DFT results

At the r2SCAN level, La2Ti3O9 [Pmmm, orthorhombic] shows a formation energy of -3.55 eV per atom. At the r2SCAN+rVV10 level, HgZn2S3 [Cc] shows a formation energy of -0.71 eV per atom. At the r2SCAN+rVV10 level, VCd3Zn4Sn8Sb16 [P1, triclinic] shows a formation energy of -0.03 eV per atom. According to r2SCAN0, CaC2-type BaO2 has a formation energy of -2.07 eV per atom. Experiment gives it a formation enthalpy of -628 kJ/mol. At the r2SCAN+U level, VO2(M1) [P21/c] shows a formation energy of -2.46 eV per atom. In experiments on it, the formation enthalpy is -713 kJ/mol (298 K). According to r2SCAN, Cu72SnSi23 [P-6m2, hexagonal] has a formation energy of -0.04 eV per atom. At the r2SCAN+rVV10 level, Re2Rh [Cmcm] shows a formation energy of -0.16 eV per atom. At the r2SCAN level, YCu6Si2 [I4/mmm, tetragonal] shows a formation energy of -0.32 eV per atom. According to r2SCAN, Ag8Zn3CoSc4F28 [P-1, triclinic] has a formation energy of -2.65 eV per atom. According to r2SCAN0, Hf7Sn8NbF48 [I4/mmm, tetragonal] has a formation energy of -3.39 eV per atom. At the HSE06 level, Mg3SeS2 [P-3m1, trigonal] shows a formation energy of -1.52 eV per atom. At the r2SCAN+U level, Li4Ni3V2Sb3O16 [Cm, monoclinic] shows a formation energy of -1.88 eV per atom. According to r2SCAN, Mn4Co8Ga3As [R-3m] has a formation energy of -0.24 eV per atom. At the r2SCAN level, Ag7CuCr8Hf8S32 [Fmm2, orthorhombic] shows a formation energy of -1.20 eV per atom. At the r2SCAN level, CaFe3O5 [Cmcm, orthorhombic] shows a formation energy of -1.99 eV per atom. According to r2SCAN, Ta4Ge4P [P1] (no spin) has a formation energy of -0.09 eV per atom. According to r2SCAN, Ta4CN [P-3m1, trigonal] has a formation energy of -0.81 eV per atom. At the r2SCAN level, Mg4Zr [I4/mmm, tetragonal] shows a formation energy of 0.00 eV per atom. At the r2SCAN+rVV10 level, ZrPtCu4 [F-43m, cubic] shows a formation energy of -0.43 eV per atom. According to r2SCAN, ErNbSi [P4/nmm, tetragonal] has a formation energy of -0.72 eV per atom. According to r2SCAN+rVV10, Th2Co2In [P4/mbm] has a formation energy of -0.25 eV per atom. At the r2SCAN level, Zr4CuAl [I422, tetragonal] shows a formation energy of -0.24 eV per atom. At the r2SCAN+rVV10 level, SrSi [Immm, orthorhombic] shows a formation energy of -0.52 eV per atom. Measurements on SrSi (Cmcm) find a formation enthalpy of -103.4 kJ/mol (powder, 298 K, Knudsen effusion mass spectrometry and weight loss). At the r2SCAN level, Cu2Mn3O8 [C2/m, monoclinic] shows a formation energy of -1.61 eV per atom. According to HSE06+D3, Cu2ZnGeSe4 [I-4] has a formation energy of -0.45 eV per atom. At the r2SCAN level, Ti3ZnB4 [P-6m2, hexagonal] shows a formation energy of -0.84 eV per atom. At the r2SCAN level, KNa2P3O9 [P-1, triclinic] shows a formation energy of -2.42 eV per atom. At the r2SCAN level, BaPb3 [P63/mmc, hexagonal] shows a formation energy of -0.49 eV per atom. Measurements on BaPb3 (R-3m) find a formation enthalpy of -42 kcal/mol, or -0.455 eV/atom (298 K). According to optB86b-vdW, ilmenite-type MgGeO3 [R-3, rhombohedral] has a formation energy of -2.31 eV per atom. As measured, MgGeO3 (phase not stated) has a formation enthalpy of -1208.3 kJ/mol (298 K). According to r2SCAN, Hf2NiGa3 [Cm, monoclinic] has a formation energy of -0.57 eV per atom. At the HSE06 level, K2SnSe3 [P21/c, monoclinic] shows a formation energy of -1.00 eV per atom. At the r2SCAN level, FeIn(BO3)2 [R-3, rhombohedral] shows a formation energy of -2.20 eV per atom.